| Crystal | Symmetry | Method | Cell volume per atom [A^3/atom] | observed |
|---|---|---|---|---|
| RhTeCl | C2/m | r2SCAN+rVV10 | 23.3 | - |
| Na₂O | Fm3̄m | r2SCAN+rVV10 | 13.7 | volume 14.25 Å³/atom (diffraction) |
| Na₂Ta₃O₆ | P6₃22 | r2SCAN+rVV10 | 11.8 | - |
| Ga₃Si₅P₂ | Pmm2 | r²SCAN | 20.6 | - |
| KTi₂N₃ | P3̄m1 | PBEsol | 11.5 | - |
| Y₂Ru₃Si₅ | Ibam | r²SCAN | 16.2 | - |
| NaLiY₂O₄ | C2 | PBEsol | 13.0 | - |
| Ti₅WCuGe | Pmm2 | PBEsol | 15.1 | - |
| LuPb₂ | I4/mmm | r2SCAN+rVV10 | 27.4 | volume 30.03 Å³/atom (diffraction) |
| EuS₂ | P2₁/c | r²SCAN | 22.0 | - |
| TiMoP2 | P-6m2 | PBEsol | 14.4 | - |
| LiGeTaO₅ | Cc | r²SCAN | 12.5 | LiGeTaO5 (C2/c): volume 12.53 Å³/atom (293 K, diffraction) |
| K₂Ba₂Pt | P3̄m1 | r²SCAN | 57.2 | - |
| AlSiP₄ | P2₁/c | r²SCAN | 16.5 | - |
| Sr2Au2GaSi | P-6m2 | r²SCAN | 25.3 | - |
| HgAsO₃ | R3 | r²SCAN | 16.4 | - |
| Pb₃Br₄Cl₁₀ | C2/m | r2SCAN+rVV10 | 29.8 | - |
| Ti₄C | R3̄m | r²SCAN | 14.9 | - |
| LiCu₂S₂ | P4̄m2 | r²SCAN | 16.9 | - |
| Tl₃AsO₄ | P3̄ | r2SCAN+rVV10 | 20.0 | - |
| Zn₃As₂O₃Cl₆ | I4̄3m | r2SCAN+rVV10 | 23.4 | - |
| YSiCl | P3̄m1 | r2SCAN+rVV10 | 22.8 | - |
| FeTe₂ | Pa3̄ | r²SCAN | 24.7 | FeTe2 (Pnnm): volume 21.44 Å³/atom (diffraction) |
| CsLa₂Te₃ | R3m | r²SCAN | 40.4 | - |
| Li₄Zn₅Si₃ | Pmm2 | r2SCAN+rVV10 | 14.3 | - |
| CsAgPb₃ | I4̄m2 | LDA | 32.0 | - |
| ScTc₂ | Fd3̄m | r²SCAN | 16.8 | - |
| CaZn2P2 | P-3m1 | r²SCAN | 19.0 | volume 19.31 Å³/atom (diffraction) |
| glaserite-type K3Na(SeO4)2 | P-3m1 | r2SCAN+rVV10 | 15.3 | volume 16.29 Å³/atom (diffraction) |
| K₄Ge₃Te₆ | C2 | r²SCAN | 35.7 | - |
| CsClO₂ | Cmcm | r²SCAN | 23.1 | - |
| RbTh₂Se₆ | Immm | r2SCAN+rVV10 | 30.1 | - |